Task: estimate the WC result for Cl$_{2}$MnZn in C2/m.
Answer: largest local spin magnetic moment μ$_{spin}$ 4.245 μB

Task: estimate the SOGGA11 result for In$_{2}$MoO$_{8}$Te in Cmmm.
Answer: enthalpy of formation -1.16 eV per atom

Task: estimate the PET-MAD-S 1.6 (machine-learned potential) result for Mg3ZrTi2Pd6 in Immm.
Answer: bulk modulus K 114 GPa

Q: What does DFT (LDA) give for B$_{2}$PbS$_{3}$Se in C2 (remark: doubtful)?
A: The effective mass of electrons is 0.67 m_e.

Q: What does PET-OMat-S+D3(BJ) (machine-learned potential) give for Cd$_{2}$Mg$_{3}$Te$_{6}$Zn in P3m1?
A: The Hill-averaged shear modulus G$_{H}$ is 11.84 GPa, the VRH-averaged elastic modulus E is 32.30 GPa, the elastic constant C$_{11}$ is 55.98 GPa, the elastic constant C$_{12}$ is 34.08 GPa, the elastic constant C$_{13}$ is 27.36 GPa and the elastic constant C$_{33}$ is 67.83 GPa.

Task: estimate the vdW-DF-C09 result for NiAgCu3 in R3m (remark: doubtful: it includes the strain energy of another functional's geometry).
Answer: enthalpy of formation 0.14 eV per atom

Q: What does r2SCAN+SOC give for HfAuCu4 in F-43m?
A: The atomic volume is 13.6 Å³/atom.

Task: estimate the DD-RSH-CAM result for ordered BeSn$_{0.5}$Ge$_{0.5}$P$_{2}$ in I-4.
Answer: computed smallest direct gap 1.813 eV

Task: estimate the TM result for BeBr$_{4}$Cu$_{2}$ in I-42m.
Answer: hole conductivity effective mass (directional harmonic mean) 1.220 m_e

Q: What does MACE-MPA-0 (machine-learned potential) give for AgGaZr in I4mm?
A: The lowest q = 0 optical phonon frequency ν$_{opt}$ (minus sign if imaginary) is 105.0 cm^-1.

Q: What does DFT-HSE06 give for Ba4SrTe5 in R-3m (+1.2% uniaxial strain along [0001])?
A: The average lateral strain is -0.380 %.

Q: What does MACE-MPA-0 (machine-learned potential) give for CoFe$_{3}$Nb$_{2}$ in R-3m?
A: The lowest q = 0 optical phonon frequency ν$_{opt}$ (minus sign if imaginary) is 106.3 cm^-1.

Task: estimate the vdW-DF2 result for Sb$_{2}$SnY in P4/mmm (remark: doubtful: the cell and its end members may not have kept one structure).
Answer: alloy formation enthalpy from the Fm-3m parent compounds SnSb and YSb 79.11 meV per atom

In the lab, ZnTe (F-43m) shows a volume of 28.22 Å³/atom (diffraction).
Q: What does DFT-r2SCAN give for ZnTe in P63mc?
A: The atomic volume is 28.6 Å³/atom.

Task: estimate the r2SCAN+rVV10 result for B$_{2}$O$_{3}$PbS$_{3}$Zr in P1.
Answer: enthalpy of formation -1.83 eV per atom

Task: estimate the DFT (LDA) result for Cu$_{2}$IrNi in Pmm2.
Answer: atomic volume 11.7 Å³/atom

Task: estimate the r2SCAN+D3(BJ) result for ordered In$_{0.4}$Ga$_{0.4}$Al$_{0.2}$P in Imm2.
Answer: enthalpy of formation -0.49 eV per atom

Task: estimate the DFT-PBEsol result for Ca2H2BrI in P4mm.
Answer: atomic volume 21.0 Å³/atom

In experiments on SrZnO2 (Pnma) at ambient pressure, the volume is 13.90 Å³/atom (diffraction).
Task: estimate the DFT (LDA) result for SrZnO2 in Pnma (at 12 GPa).
Answer: atomic volume 11.7 Å³/atom

In experiments on Ba2In2O5 (Ima2), the optical gap is 2.94 eV (at an unstated temperature, by diffuse reflectance spectroscopy, on a polycrystal).
Task: estimate the WC result for Ba2In2O5 in I-42m.
Answer: computed smallest direct gap 1.823 eV

Q: What does PBEsol+DMFT give for C38-type manganese aluminum germanide (uniaxial strain ε = +2% along [001])?
A: The maximum PM-phase persistent d-shell moment is 2.225 μB and the largest equal-time local magnetic moment of any d shell is 2.760 μB.

Q: What does PBEsol+SOC give for In$_{2}$IrLi in Fm-3m (using the IrRhIn$_{2}$ cell parameters)?
A: The DOS within ~0.2 eV of E$_{F}$ is 0.370 states/eV per atom and the average v$_{F}$ is 8.358 10⁵ m/s.

Q: What does MACE-MPA-0 (machine-learned potential) give for As$_{3}$In$_{4}$N in Amm2 (ε$_{biax}$ = -1.5% in the (001) plane) (remark: without LO-TO splitting)?
A: The maximum zone-center phonon frequency (no LO-TO splitting) is 413 cm^-1.

Task: estimate the DFT (LDA) result for anti-CdI2-type dititanium oxide.
Answer: DOS within ~0.2 eV of E$_{F}$ 0.363 states/eV per atom and average v$_{F}$ 3.611 10⁵ m/s

Q: What does DFT-HSE06 give for ZnZr in P4/nmm (remark: doubtful: it includes the strain energy of another functional's geometry)?
A: The enthalpy of formation is -0.17 eV per atom.

Q: What does MACE-MPA-0 (machine-learned potential) give for C$_{4}$NbTi$_{3}$ in Pmmm?
A: The enthalpy of formation is -0.82 eV per atom.

Task: estimate the DFT-r2SCAN result for ordered Ga$_{0.125}$Al$_{0.875}$N in Cmmm (remark: without LO-TO splitting).
Answer: maximum zone-center phonon frequency (no LO-TO splitting) 799 cm^-1

Task: estimate the DFT-r2SCAN result for BiCu$_{2}$LaO$_{2}$Se$_{2}$ in P4mm.
Answer: atomic volume 17.7 Å³/atom

Q: What does r2SCAN+rVV10 give for Ba$_{3}$MoO$_{6}$ in R-3?
A: The atomic volume is 18.2 Å³/atom.

Task: estimate the HISS result for Al$_{2}$CrGa$_{2}$ in Fmmm.
Answer: atomic volume 17.4 Å³/atom

Task: estimate the r2SCAN+D3(BJ)-ATM result for CsNa$_{2}$O$_{8}$P$_{2}$Sc in P-3m1.
Answer: atomic volume 13.5 Å³/atom

Q: What does DFT-PBEsol give for Au$_{2}$Ti$_{3}$W in P4/mmm (remark: without LO-TO splitting)?
A: The maximum zone-center phonon frequency (no LO-TO splitting) is 270 cm^-1.